| compound | symmetry | system | functional | remark | result | experiment |
|---|---|---|---|---|---|---|
| Al6 Nb1 Rh2 | Fmmm | - | MACE-MPA-0 (machine-learned potential) | - | bulk modulus 150 GPa | - |
| ordered Sn0.5Ge0.5Se | Pmmm | - | HSE06 | doubtful: it includes the strain energy of another functional's geometry | energy relative to the C2/m order 6.272 meV/atom | - |
| Cu1 Mn1 Zn6 | Fm-3m | - | MACE-MPA-0 (machine-learned potential) | not the ground state | volume 13.9 Å³ per atom | - |
| H6 In1 Mn1 V1 | P312 | - | PBEsol | - | energy of formation 0.12 eV per atom | - |
| SnSe2 | P63/mmc | - | r2SCAN+D3(BJ) | - | energy of formation -0.17 eV per atom | SnSe2 (P-3m1): formation enthalpy -124.7 kJ/mol (298 K) |
| YTiTaO6 | P-31c | - | r2SCAN | - | bulk modulus 169 GPa | - |
| MnPtPd2 | P4/mmm | - | PBEsol | - | energy of formation -0.24 eV per atom | - |
| Cs1 F6 Ir1 | R-3m | - | HSEsol | - | net moment 0.25 μB per atom | - |
| Al3 Ga1 Mn3 O12 Y1 | R-3 | uud state | PBEsol | - | largest spin moment on one atom 3.140 μB; energy relative to the parallel start -24.80 meV per Mn atom | - |
| ZrSe3 (zirconium triselenide) | P2_1/m | - | r2SCAN+D3(BJ) | - | volume 23.9 Å³ per atom | volume 23.89 Å³/atom (diffraction) |
| SO3 | P21/c | +3% biaxial strain in the (001) plane, other dimensions held | HSE06+D3(BJ) | - | onset of strong absorption (10 per μm) 8.266 eV; reflectance at 589 nm 5.438 %; refractive index at 589 nm 1.608; extinction coefficient at 589 nm 0.000; refractive index at 193 nm 1.778; extinction coefficient at 193 nm 0.000 | - |
| GeTe2 (germanium ditelluride) | P6_3mc | - | rev-vdW-DF2 | - | density of states within about 0.2 eV of the Fermi level 0.625 states/eV per atom | - |
| Au3 Bi1 Se4 | I-42m | - | r2SCAN | - | volume 27.7 Å³ per atom | - |
| Cd1 F6 Mo1 | R-3 | -0.8% (0001) biaxial strain | PBEsol0 | - | net moment 0.25 μB per atom | - |
| MgTiO3 (magnesium titanate) | P4mm | - | rSCAN | doubtful | mean electron mass 1.04 electron masses | - |
| HfTaNbWSi2 | Ama2 | - | r2SCAN | - | energy of formation -0.53 eV per atom | - |
| Ca1 Cd1 H1 P1 | P6_3mc | with the lattice vectors of CaMgPH | r2SCAN | - | calculated smallest direct gap 2.131 eV | - |
| Ir1 V1 | P4/mmm | with the lattice vectors of VCu | MACE-MPA-0 (machine-learned potential) | - | elastic constant C11 796.8 GPa; elastic constant C12 289.2 GPa; elastic constant C13 264.8 GPa; elastic constant C33 409.1 GPa; elastic constant C44 125.3 GPa | - |
| Hg1 Pb4 Se5 | R-3m | - | HSE06 | - | calculated smallest direct gap 0.842 eV | - |
| TiWAl10 | P312 | - | EAM (force field) | - | volume 17.0 Å³ per atom | - |
| Y2Ru2Ga3 | C2/m | - | r2SCAN | - | density 7.473 g/cm³; mean distance to the nearest neighbour 2.637 Å; lattice constant a 9.990 Å; lattice constant b 4.022 Å; lattice constant c 7.125 Å; β of the conventional cell 113.8 ° | - |
| HgF (mercurous fluoride) | I4/mmm | at 1.5 GPa | rev-vdW-DF2 | without LO-TO splitting | top optical phonon 328 cm⁻¹ | - |
| Ga1 In1 Mo2 O8 | Imm2 | - | HSE06 | - | net moment 0.17 μB per atom | - |
| Co8 Nb2 Ta1 W1 | P3m1 | - | MACE-MPA-0 (machine-learned potential) | without LO-TO splitting | top optical phonon 315 cm⁻¹ | - |
| S2 Se5 Sn4 Te1 | P3m1 | - | rev-vdW-DF2 | - | volume 26.1 Å³ per atom | - |
| ScGa2YN4 | Pmm2 | - | PBEsol | - | static permittivity 12.9 | - |
| Ca1 Si4 U1 | Cm | - | EV93 | not the ground state | net moment 0.40 μB per atom | - |
| Po1 Ti1 | P6_3/mmc | - | LDA | without LO-TO splitting | top optical phonon 225 cm⁻¹ | - |
| F5 Ga1 Zn1 | Immm | - | HSE06+BSE | - | binding energy of the lowest direct exciton 1.688 eV; refractive index at 589 nm with excitons 1.498 | - |
| Cr5 Tl1 V6 | Immm | - | r2SCAN | - | volume 13.1 Å³ per atom | - |
| As1 In2 Sn1 | P6_3/mmc | - | MACE-MPA-0 (machine-learned potential) | - | lowest optical phonon at the zone centre (negative if imaginary) 23.22 cm⁻¹ | - |
| O2 Sc3 Sn1 | P6_3/mmc | - | HSE06 | - | elastic constant C33 222.0 GPa; elastic constant C44 84.85 GPa; Poisson's ratio (Hill average) 0.233; longitudinal speed of sound in a polycrystal 6.657 km/s; transverse speed of sound in a polycrystal 3.929 km/s; elastic Debye temperature 529.9 K | - |